DFT results

Cr2WMoN4 (P3m1), -2% biaxial strain in the (0001) plane by DFT-PBE → atomic volume 9.0 Å³/atom
orthorhombic CaPbHf2O6 (Pmm2) by DFT-PBE → atomic volume 14.1 Å³/atom
In4GaAlN6 (Cm) by DFT (LDA) → atomic volume 13.6 Å³/atom
B1 cadmium sulfide by DFT (LDA) → atomic volume 19.5 Å³/atom; vs measured: CdS (F-43m): volume = 24.81 Å³/atom (diffraction)